DFT-PBE run on CdMn3Te4 [No. 160], (0001) in-plane biaxial strain of +0.8% finished: largest spin moment on one atom = 4.368 μB, energy relative to the unstrained cell = 0.813 meV/atom, mean in-plane stress, positive in tension = 0.506 GPa
PBE+U run on ScV3ZnO8 [No. 9] finished: largest spin moment on one atom = 1.840 μB
DFT (r2SCAN) run on Ca2TiMnO6 [No. 123] (remark: not the ground state) finished: largest spin moment on one atom = 2.731 μB
PBE+U run on As4MnOs2O14 [No. 2] finished: largest spin moment on one atom = 4.650 μB
DFT-PBE run on Nd2CuO4 [No. 139] finished: largest spin moment on one atom = 2.885 μB; vs experimental value: ordered moment 1.3 μB (for Nd, roughly, at 0.4 K, by neutron scattering, on a single crystal)
DFT (r2SCAN) run on MgCo3O4 [Amm2] (remark: not the ground state) finished: largest spin moment on one atom = 2.642 μB
PBE+U run on AgCu3V4O12 [No. 71] finished: largest spin moment on one atom = 1.110 μB
RPBE run on CuNi2O4 [No. 227] finished: largest spin moment on one atom = 0.444 μB
DFT (r2SCAN) run on MoFe2Al [No. 225] (remark: not the ground state; doubtful: the cell isn't fully relaxed) finished: largest spin moment on one atom = 1.704 μB
DFT-PBEsol run on LiAsCr4O8 [I-4m2], +1% biaxial strain in the (001) plane, other dimensions held finished: largest spin moment on one atom = 2.264 μB, energy relative to the unstrained cell = 2.150 meV/atom, mean in-plane stress, positive in tension = 3.430 GPa
LDA (VWN) run on EuCd2As2 [P-3m1], on the lattice of BaCd2As2 finished: largest spin moment on one atom = 6.795 μB
DFT (r2SCAN) run on K8CrO6 [No. 185] finished: largest spin moment on one atom = 1.860 μB
PBE+U run on RbZnCrF6 [No. 74] finished: largest spin moment on one atom = 2.910 μB
DFT-PBE run on Y2MnSe4 [Fd-3m] finished: largest spin moment on one atom = 4.290 μB
PBE+U run on Eu3Cu3Bi4 [No. 220] finished: largest spin moment on one atom = 6.730 μB
DFT-PBEsol run on HfTiV2O8 [Pm], +0.8% biaxial strain in the (010) plane finished: largest spin moment on one atom = 0.909 μB